BaCeAg2O4 (C2/m) by DFT-r2SCAN → mean atomic volume 19.9 Å3/atom
LuBr2 (P-3m1, no. 164) by r2SCAN+rVV10 → mean atomic volume 27.0 Å3/atom
RbTaB2O6 (Cm, no. 8) by DFT-r2SCAN → mean atomic volume 14.2 Å3/atom
B2 YbCd by BEEF-vdW → mean atomic volume 28.2 Å3/atom
CsAlSbI7 (Cm, no. 8) by r2SCAN+rVV10 → mean atomic volume 43.4 Å3/atom
CsLaO2 (P6_3/mmc, no. 194) by DFT-HSE06 → mean atomic volume 21.1 Å3/atom
Ta2O5 (tantalum(V) oxide) (Pmmn, no. 59) by DFT-r2SCAN → mean atomic volume 13.8 Å3/atom; vs experiment: Ta2O5 (Pmmm): volume = 12.73 Å³/atom (diffraction)
Na2MgIn4 (I4/mmm) by DFT-r2SCAN → mean atomic volume 25.0 Å3/atom
rhombohedral barium titanium oxide (R3m, no. 160) by DFT (LDA) → mean atomic volume 12.3 Å3/atom; vs experiment: volume = 12.83 Å³/atom (diffraction)
LaRh2Ga (Cmcm, no. 63) by DFT-PBE → mean atomic volume 19.2 Å3/atom
Mo2AlSi3 (P4mm, no. 99) by DFT-r2SCAN → mean atomic volume 13.8 Å3/atom
LaGaTeO6 (P312) by DFT-r2SCAN → mean atomic volume 13.4 Å3/atom